Computed values

the zinc zirconium oxide Zn2Zr3O8 (C2/m) was studied in r2SCAN+D3(BJ)-ATM, where its hole effective mass mh* harmonically averaged over directions equals 1.504 m_0.

Within DFT-PBEsol, the vanadium oxide VO3 (R-3m) (remark: doubtful) is found to have an E_f of -1.69 eV per atom.

the potassium lanthanum selenide KLaSe2 (P-3m1) was studied in DFT-PBEsol, where its wavenumber of the lowest-lying optical phonon at the Brillouin zone centre (negative if imaginary) equals 68.82 cm⁻¹, its average high-frequency dielectric constant equals 5.335, its lattice thermal conductivity at 300 K, averaged over x, y and z equals 2.711 W m-1 K-1, its lattice contribution to the thermal conductivity normal to the c axis at 300 K equals 3.472 W m-1 K-1, its lattice thermal conductivity κL along c at 300 K equals 1.188 W m-1 K-1 and its average lattice thermal conductivity of the isotopically pure crystal at 300 K equals 2.739 W m-1 K-1.

LiInS2 (P-4m2) was studied in DFT-PBEsol (remark: without LO-TO splitting), where its highest-frequency Γ mode without LO–TO splitting equals 380 cm⁻¹. Experimentally, LiInS2 (Pna21) has a highest zone-centre phonon of 400.4 cm⁻¹ (single crystal, polarized infrared reflectivity fit).